Within LDA, WMoS2Se2 in P-6m2 is found to have a calculated E_g of 0.9 eV. When WMoS2Se2 (alloy, P63/mmc) is measured, the optical gap is 1.74 eV (nanostructure, UV-Vis absorbance).
W3Ag in Cmmm was studied in WC, where its density of states N(E) averaged over approximately E_F ± 0.2 eV equals 0.607 states/eV per atom and its Fermi velocity averaged over the Fermi surface equals 5.441 10⁵ m/s.
Within PBEsol, VTiCN in P4/mmm is found to have a lattice constant a of 2.965 Å, a unit-cell parameter c of 4.142 Å, a density of 5.694 g/cc, an average nearest-neighbor distance ⟨d_NN⟩ of 2.071 Å, a shortest C–neighbor distance in the first coordination shell of 2.071 Å and a largest C–ligand distance in the first coordination shell of 2.096 Å.
GeSi5 in P3m1 was studied in PET-OMat-S (machine-learned potential), where its elastic stiffness coefficient c44 equals 52.51 GPa, its polycrystalline Poisson's ratio ν (Hill average) equals 0.214, its Vickers hardness (empirical model) equals 8.801 GPa, its longitudinal sound velocity v_l (polycrystalline) equals 7.535 km/s, its shear sound speed (polycrystalline) equals 4.544 km/s and its Debye temperature derived from elastic moduli equals 543.1 K.